Calculated properties

crystal  symmetry  system  functional  remark  result  observed
ThSnTe3  P21/m, monoclinic  -  PBEsol  -  lowest zone-center optical phonon frequency (negative if imaginary) 42.84 cm^-1  -
Sc5HfAu4  P4/mmm, tetragonal  -  PBEsol  -  DOS near EF (about ±0.2 eV) 0.847 states/eV per atom; G_Hill 42.87 GPa; E_Hill 113.2 GPa; elastic stiffness coefficient c11 150.1 GPa; elastic stiffness coefficient c12 81.22 GPa; elastic stiffness coefficient c13 86.71 GPa  -
BaRh2Sn  R-3m, rhombohedral  -  PBEsol+DMFT  -  theoretical band-gap energy 0.0 eV  -
RuGaF6  R-3, rhombohedral  -  PBEsol  -  bulk modulus B0 43 GPa  -
YIn3Ge4O14  R-3m, rhombohedral  -  PBEsol  -  V/N 11 Å³ per atom  -
CaLaIn4  F-43m, cubic  -  HSE06  -  lowest zone-center optical phonon frequency (negative if imaginary) 41.85 cm^-1  -
PuRh2Si2  I4/mmm, tetragonal  +3% (100) biaxial strain, out-of-plane dimension fixed  r2SCAN  not the ground state  magnetization M 1.1 Bohr magnetons per atom  -
Pt5Cu  P-62m, hexagonal  -  SevenNet-l3i5 (machine-learned potential)  -  V/N 15 Å³ per atom  -
USbTe  I4/mmm, tetragonal  -  LDA  -  V/N 26 Å³ per atom  USbTe (P4/nmm): volume 28.15 Å³/atom (diffraction)
Ag3AlS4  I-42m, tetragonal  -  HSE03  -  theoretical band-gap energy 0.0 eV  -
Cd3Mg5Se4Te4  R3m, rhombohedral  -  r2SCAN  -  V/N 31 Å³ per atom  -
C10H16O5  P1  at 2 GPa  LDA  -  theoretical band-gap energy 5.3 eV  -
CoPt3  Pm-3m, cubic  uniaxial strain ∥ [110]: +0.75%  PBEsol  doubtful  magnetization M 0.7 Bohr magnetons per atom  unstrained Co0.25Pt0.75 (Pm-3m): saturation moment per atom 0.7 μB
Mn3Sn2  Pnma, orthorhombic  -0.75% isotropic strain within the (001) plane  PET-OMat-S (machine-learned potential)  -  strain energy Es 0.783 meV per atom; average of the two in-plane principal stresses (tension taken as positive) -0.967 GPa  -
Sn4HgS5  R-3m, rhombohedral  -  r2SCAN  -  density 5.830 g/cm^3; mean nearest-neighbor separation 2.866 Å; cell parameter a 4.090 Å; length of lattice vector c 49.28 Å; average distance from the Sn site to its 6 nearest neighbors 2.888 Å  -
Sn5S2SeTe2  I4mm, tetragonal  at 2 GPa  HSE03  doubtful: the gap is so narrow that the bands may be crossed or inverted  theoretical minimum direct energy gap 0.263 eV  -